DFT results

DFT-r2SCAN gives NaLiGa2Si4O12 (No. 5) a mean atomic volume of 10.3 Å3/atom.
When LuTaO4 (P2/c) is measured, the volume is 11.92 Å³/atom (diffraction). r2SCANh predicts that M'-LuTaO4 (P2/c) (no spin) has a mean atomic volume of 11.8 Å3/atom.